First-principles data

| formula | space group | system | theory | remark | atomic volume [Å^3/atom] | lab value |
|---|---|---|---|---|---|---|
| Cu | - | -1% uniaxial strain along [001] | r²SCAN+D3(BJ)-ATM | - | 11.3 | unstrained Cu (Fm-3m): volume = 11.58 Å³/atom (diffraction) |
| CrMoNi8 | P4/m | - | TM | - | 10.9 | - |
| CrLaSi2 | Cmcm | - | SevenNet-0 (machine-learned potential) | not the ground state | 19.1 | - |
| TlY2CsSe4 | P-6m2 | +1% uniaxial strain along [0001] | TPSS | - | 31.0 | - |
| ZnRh2Ir | I4/mmm | - | SevenNet-0 (machine-learned potential) | doubtful: it relaxed to a cell whose proportions differ from the given one's by over 8% | 14.3 | - |
| GaAl3Ca2Te8 | Pm | - | GGA-PBEsol | - | 30.4 | - |
| NaBC | P63/mmc | +1.5% biaxial strain in the (0001) plane | r²SCAN | - | 9.7 | - |
| Cd2TeSe | P-4m2 | - | GGA-PBEsol | - | 31.2 | - |
| CrB-type YSi | - | +0.8% uniaxial strain along [100] | OFR2 | - | 21.4 | - |
| InAgSc | Pm | - | HISS | - | 21.1 | - |
| Rb4H2O2BrCl | Pm | - | SevenNet-l3i5 (machine-learned potential) | - | 27.0 | - |
| AgSr2P | R-3m | - | PET-OMat-S (machine-learned potential) | - | 33.5 | - |
| SbNO | Cc | - | mBEEF | - | 20.3 | - |
| Bi2Hg2RbCs | P4mm | - | GGA-PBEsol | - | 37.4 | - |
| K3Lu3SeS5 | P31m | - | CAM-B3LYP | - | 26.1 | - |
| RuCuZn2 | Fm-3m | - | rMS-RPBEl | - | 13.0 | - |
| Co5Fe | P-62m | - | MEAM (force field) | - | 11.2 | - |
| AlGaNP | P3m1 | - | LDA | - | 15.2 | - |
| monoclinic LiMnO2 | C2/m | - | GGA-PBEsol | not the ground state | 9.2 | LiMnO2 (Pmmn): volume = 9.23 Å³/atom (diffraction) |
| Ga2SbBi | I-42d | - | r²SCAN+rVV10 | - | 29.9 | - |
| Al5Ga2As5P2 | R3m | - | GGA-PBEsol | - | 22.1 | - |
| Ar | Pm-3n | - | HSE06+D3 | doubtful: two programs disagree under rVV10 | 45.3 | - |
| Ti4SiC2S | P-6m2 | - | AM05 | - | 12.3 | - |
| MgYAgAu | I4/mmm | - | SCAN | - | 20.0 | - |
| calcite-type GaBO3 | R-3c | - | PET-OMAD-S (machine-learned potential) | - | 8.6 | volume = 8.53 Å³/atom (100 K, diffraction) |
| Mn2N | P63/mmc | at 4 GPa | r²SCAN | - | 8.5 | - |
| TaSi2 | Cmcm | - | vdW-DF-cx | - | 14.9 | TaSi2 (P6422): volume = 14.47 Å³/atom (diffraction) |
| BaSiF6 | Fm-3m | +4.5% biaxial strain in the (001) plane | r²SCAN+D3(BJ) | - | 21.1 | unstrained BaSiF6 (R-3m): volume = 13.08 Å³/atom (diffraction) |
| CaBaSe2 | P63/mmc | - | LDA | - | 28.8 | - |
| B2 AlNi | - | -1% uniaxial strain along [110] | mBEEF | - | 11.6 | unstrained AlNi (Pm-3m): volume = 11.96 Å³/atom (diffraction) |
| Mg2SiGeSb4 | I-4 | - | AM05 | - | 30.8 | - |
| TiW2HfO8 | Imm2 | - | GGA-PBEsol | - | 11.3 | - |